Nb$_{4}$S$_{6}$SeTe [#156], on the lattice of Mo4S6SeTe by PBE+D3(BJ) -> mean distance to the nearest neighbour 2.485 Å, mean distance from the Nb site to its 6 nearest neighbours 2.512 Å
Ge-II by PET-OMat-S (machine-learned potential) -> lowest optical phonon at the zone centre (negative if imaginary) 91.56 cm⁻¹
Hf$_{2}$Ag [#139], at 3 GPa by PBEsol -> density of states within about 0.2 eV of the Fermi level 0.413 states/eV per atom, mean Fermi velocity 4.805 10⁵ m/s
NbOS, sheet, -1.2% biaxial strain in its plane by PET-OMat-S (machine-learned potential) -> energy relative to the unstrained cell 4.361 meV/atom, mean in-plane stress, positive in tension -2.062 N/m
Cd$_{4}$Se$_{3}$S [#221], +2% biaxial strain in the (001) plane by LDA (remark: doubtful) -> density of states within about 0.2 eV of the Fermi level 0.191 states/eV per atom
YTaBr$_{2}$Cl$_{6}$ [#1], +1% uniaxial strain along [001], other dimensions held by PBE+D3(BJ) (remark: doubtful) -> hole mass (harmonic mean over directions) 2.481 m_e
Sn$_{2}$GeTe$_{3}$ [#164], +2.4% uniaxial strain along [1-100], other dimensions held by LDA -> mean distance to the nearest neighbour 3.037 Å, shortest distance from Te to its first shell of neighbours 2.965 Å, longest distance from Te to its first shell of neighbours 3.150 Å
LiGaAsCl [I212121], +2% biaxial strain in the (010) plane by RPBE -> volume 26.2 Å³ per atom
AlB$_{3}$N$_{4}$ [#115], -3% biaxial strain in the (110) plane by LDA -> volume 6.5 Å³ per atom
Sc$_{2}$AlN$_{3}$ [#71], on the lattice of Sc2GaN3 by PBE -> mean distance to the nearest neighbour 2.172 Å, mean distance from the Al site to its 6 nearest neighbours 2.179 Å
LiNiO$_{2}$ [#12] by WC (remark: doubtful) -> density of states within about 0.2 eV of the Fermi level 0.211 states/eV per atom, spin polarisation near the Fermi level 98.94 %
SrSb2Cr2O8 [R-3] by PBE+U -> lattice constant a 5.342 Å, lattice constant c 21.98 Å
Ti$_{2}$Pt$_{2}$AlP [#160] by PBE -> hole mass (harmonic mean over directions) 0.944 m_e
GeSiO4 [Cc], +1.6% biaxial strain in the (001) plane, other dimensions held by PBE0@PBE -> computed band gap 6.75 eV
AlZrN$_{2}$ [#164], on the lattice of AlMoN2 by LDA -> density of states within about 0.2 eV of the Fermi level 0.206 states/eV per atom, mean Fermi velocity 7.857 10⁵ m/s
Cd$_{7}$ZnTe$_{8}$ [#156] by PET-OMat-S (machine-learned potential) -> volume 35.5 Å³ per atom
ilmenite-type MgGeO$_{3}$ by PBE -> volume 10.1 Å³ per atom [experiment: volume 9.67 Å³/atom (diffraction)]
TlGaF$_{4}$ [#119] by PBE -> elastic Debye temperature 127.2 K
TaW2Mo2C5 [P3m1] by PBEsol -> density of states within about 0.2 eV of the Fermi level 0.291 states/eV per atom
GaMn [P4/mmm], on the lattice of NiMn by PBE -> density of states within about 0.4 eV of the Fermi level 1.163 states/eV per atom, largest spin moment on one atom 1.069 μB
CsNbO$_{3}$ [#38] by GW (G0W0@PBEsol) -> computed smallest direct gap 6.416 eV
Nb$_{3}$W$_{3}$C$_{5}$ [#8], +0.8% biaxial strain in the (001) plane by r2SCAN -> lattice constant a 5.446 Å, lattice constant b 9.499 Å, lattice constant c 5.358 Å, density 11.38 g/cm³, mean distance to the nearest neighbour 2.114 Å, shortest distance from Nb to its first shell of neighbours 2.083 Å
LaScB$_{2}$O$_{6}$ [#148], -0.75% uniaxial strain along [11-20] by vdW-DF-C09 -> energy relative to the unstrained cell 0.065 meV/atom, uniaxial stress, positive in tension -1.052 GPa
Li2BiH5 [I4/m] by AM05 (remark: doubtful: the cell's symmetry or starting geometry may have kept it from a lower structure) -> volume 14.3 Å³ per atom
Na$_{3}$P [#225] by GW (G0W0@PBE) -> computed band gap 1.34 eV
SrCdPF [#129] by B3LYP -> computed smallest direct gap 2.514 eV
Ga$_{2}$TeS [#69], at 4.5 GPa by r2SCAN -> lattice constant a 6.319 Å, lattice constant b 10.55 Å, lattice constant c 10.83 Å, density 5.505 g/cm³, mean distance to the nearest neighbour 2.585 Å, shortest distance from S to its first shell of neighbours 2.290 Å
In2GaSb3 [Cc], +0.5% biaxial strain in the (010) plane by r2SCAN -> longest distance from Sb to its first shell of neighbours 2.848 Å, strain normal to the (010) plane -0.312 %
InSc$_{2}$AlN$_{4}$ [#156] by PET-OMAD-S (machine-learned potential) -> shear modulus (Hill average) 51.68 GPa, Young's modulus (Hill average) 138.9 GPa, elastic constant C11 226.6 GPa, elastic constant C12 114.7 GPa, elastic constant C13 117.3 GPa, elastic constant C33 187.2 GPa
Ba$_{3}$SrZr$_{2}$O$_{8}$ [#38], +1.5% uniaxial strain along [001] by PBEsol -> volume 16.4 Å³ per atom
Ti2NbTaSi4 [Pmmm], -0.8% biaxial strain in the (010) plane by PET-OMAD-S (machine-learned potential) -> volume 14.8 Å³ per atom
SiGe [#194] by rVV10 -> density of states within about 0.2 eV of the Fermi level 0.372 states/eV per atom